DFT results

We ran PET-OMat-S (machine-learned potential) on Hf2TaNb2C5 (space group C2/m) (remark: without LO-TO splitting) and found that its highest-frequency Γ mode without LO–TO splitting is 665 cm^-1.
When Co2Cu2InGa (space group P-6m2) is calculated with MACE-MPA-0 (machine-learned potential) (remark: without LO-TO splitting), the highest-frequency Γ mode without LO–TO splitting is 256 cm^-1.
We ran MACE-MPA-0 (machine-learned potential) on trinickel aluminide (Ni3Al) (space group Fm-3m) (pressure: 12 GPa) (remark: without LO-TO splitting) and found that its highest-frequency Γ mode without LO–TO splitting is 343 cm^-1.
We ran GFN1-xTB (tight binding) on titanium nitride (TiN) (remark: without LO-TO splitting) and found that its highest-frequency Γ mode without LO–TO splitting is 286 cm^-1.
When rutile SnO2 (space group P42/mnm) (+3% biaxial strain in the (001) plane, other dimensions held) is calculated with PET-MAD-S 1.6 (machine-learned potential) (remark: without LO-TO splitting), the highest-frequency Γ mode without LO–TO splitting is 691 cm^-1. When unstrained SnO2 (rutile, P42/mnm) is measured, the highest zone-centre phonon is 779.2 cm⁻¹ (powder, Raman).
We ran PET-OMat-S (machine-learned potential) on platinum cobalt silicide (Pt3Co5Si8) (space group Cm) (remark: without LO-TO splitting) and found that its highest-frequency Γ mode without LO–TO splitting is 427 cm^-1.
We ran SevenNet-l3i5 (machine-learned potential) on molybdenum phosphide (MoP) (space group P63/mmc) (+3% (0001) biaxial strain) (remark: without LO-TO splitting) and found that its highest-frequency Γ mode without LO–TO splitting is 379 cm^-1. When unstrained MoP (P-6m2) is measured, the highest zone-centre phonon is 409 cm⁻¹ (single crystal, Raman at room temperature).
We ran PBE on wurtzite germanium carbide (remark: without LO-TO splitting) and found that its highest-frequency Γ mode without LO–TO splitting is 734 cm^-1.